With PBEsol, we obtain for CoFe₄Ni₃ (space group P4mm, no. 99) a calculated E_gap of 0.00 eV.
With PBE0@PBE, we obtain for Mg₅Se₆Te₂Zn₃ (space group P1, no. 1) (P1 ordering, 58% unlike pairs) a calculated E_gap of 3.32 eV.
Calculations on Cd₂SeTe (space group P3m1, no. 156) ((0001) plane strained biaxially by +0.8%) with HSE06@PBE yield a calculated E_gap of 0.84 eV.
In the lab, MnGa2S4 (I-4) shows a band gap of 3.47 eV (single crystal, in the basal plane, spectroscopic ellipsometry). Calculations on defect chalcopyrite manganese thiogallate (antiferromagnetic order between adjacent (101) planes) with HSE06 yield a calculated E_gap of 3.42 eV.
In experiments on unstrained Ta2O5 (phase not stated), the band gap is 4.0 eV (approximate). Calculations on tantala (space group Cmmm, no. 65) (uniaxially strained by -1% along [010]) with HSE06@PBE yield a calculated E_gap of 3.90 eV.
With PBE, we obtain for Br₆CsRbSn (space group F4̄3m, no. 216) (with the lattice vectors of CsRbSnI₆) a calculated E_gap of 1.66 eV.
Experiment gives unstrained TaFeSb (F-43m) a band gap of 0.53 eV (room-temperature FTIR reflectance). Calculations on half-Heusler TaFeSb (space group F-43m) (+1.5% uniaxial strain along [110]) with HSE06 yield a calculated E_gap of 1.67 eV.
Experimentally, MgO (Fm-3m) has a band gap of 7.8 eV (direct). With HSE06@PBE, we obtain for wurtzite magnesia a calculated E_gap of 5.07 eV.
Calculations on SnPbGe2P2As2 (space group Cm) with r²SCAN yield a calculated E_gap of 0.00 eV.
With r²SCAN, we obtain for a sheet of Cl₂PSbSn₂ (with the lattice vectors of Sn₂AsPCl₂) a calculated E_gap of 1.13 eV.
As measured, unstrained ScPO4 (I41/amd) has an optical gap of 7.0 eV (single crystal, excitonic). Calculations on scandium orthophosphate (space group I4̄, no. 82) (with the lattice vectors of AlPO₄) with PBE+D3(BJ)-ATM yield a calculated E_gap of 5.31 eV.
Calculations on Mo₃S₇SeW (space group P3m1, no. 156) with GFN1-xTB (tight binding) (remark: doubtful: it relaxed to a cell whose proportions differ from the given one's by over 8%) yield a calculated E_gap of 0.38 eV.
With rSCAN, we obtain for MoN₂W (space group Pmm2, no. 25) a calculated E_gap of 0.00 eV.
Calculations on S₂Te₂VW (space group P3m1, no. 156) with PBE+D3(BJ) yield a calculated E_gap of 0.00 eV.
With HSE06, we obtain for a sheet of Ge₂SSe₃ (with the lattice vectors of Sn₂Se₃S) a calculated E_gap of 0.80 eV.
Calculations on zinc metaphosphate (space group Cc, no. 9) with PBE+D3(BJ) yield a calculated E_gap of 4.95 eV.
In experiments on S (Fddd), the band gap is 2.5 eV. Calculations on sulphur (space group P3₁21, no. 152) with GW (G0W0 from PBE) yield a calculated E_gap of 3.11 eV.
Calculations on CsLiClBr (space group R3m) (at 1.5 GPa) with r²SCAN yield a calculated E_gap of 4.83 eV.
Measurements on MgTe (F-43m) find a band gap of 3.4 eV (zincblende, direct, low temperature). With HSE06@PBE, we obtain for B3 magnesium telluride a calculated E_gap of 3.09 eV.
Experimentally, BaTi2O5 (C2) has an optical gap of 3.4 eV (roughly, at an unstated temperature, from the optical absorption edge, on a single crystal). With HSE03, we obtain for barium dititanate (space group C2/m, no. 12) a calculated E_gap of 2.99 eV.
With optB88-vdW, we obtain for SiSn (space group P6₃/mmc, no. 194) a calculated E_gap of 0.00 eV.
When unstrained C (diamond, Fd-3m) is measured, the band gap is 5.47 eV. With HSE06@PBE, we obtain for C (space group Fd-3m) (+1% biaxial strain in the (001) plane) a calculated E_gap of 4.89 eV.
With rSCAN, we obtain for As₂Ga₇N₂P₃ (space group Imm2, no. 44) a calculated E_gap of 0.23 eV.
When SiO2 (phase not stated) is measured, the band gap is 9.0 eV (indirect). Calculations on silicon dioxide (space group P2₁3, no. 198) with PBE+D3 yield a calculated E_gap of 6.10 eV.
With MS2, we obtain for GaAl7As4Sb4 (space group Cm) (+1.5% biaxial strain in the (100) plane) a calculated E_gap of 0.74 eV.
Calculations on a sheet of O₂PbSn (+1.5% uniaxial strain along the shortest lattice vector) with LDA yield a calculated E_gap of 2.63 eV.
Calculations on C₄TaZr₃ (space group Pm3̄m, no. 221) with PW91 yield a calculated E_gap of 0.00 eV.
Calculations on rubidium cadmium trifluoride (space group Pm3̄m, no. 221) with LAK yield a calculated E_gap of 3.99 eV.
Calculations on BNNiP (space group P6̄m2, no. 187) ((0001) plane strained biaxially by +2.4%) with r²SCAN yield a calculated E_gap of 0.00 eV.
With rev-vdW-DF2, we obtain for AuBiH4 (space group Cmmm) (at 2 GPa) a calculated E_gap of 0.00 eV.
Calculations on a sheet of Sb2S3 (-2% biaxial strain in its plane) with HSE06 yield a calculated E_gap of 1.99 eV.
With HSE06, we obtain for BaCaO₆Ti₂ (space group P4/mmm, no. 123) a calculated E_gap of 3.35 eV.